r²SCAN+rVV10 gives triclinic tantalum niobium sulfide TaNbS6 (P-1, No. 2) a formation energy per atom of -0.92 eV atom⁻¹. rev-vdW-DF2 gives monoclinic SCl2I2 (C2/c, No. 15) a ρ of 3.47 g/cm³. r²SCAN+rVV10 predicts that tetragonal intermetallic Li7Ba2Au (I4/mmm, No. 139) has a calculated Eg of 0.00 eV. As measured, NaFeO2 (R-3m) has a saturation moment per atom of 1.25 μB (in a saturating field, pulsed-field magnetization to 25 T). r²SCAN+U predicts that NaFeO2 (Fd-3m) has a magnetization M of 0.00 Bohr magnetons per atom.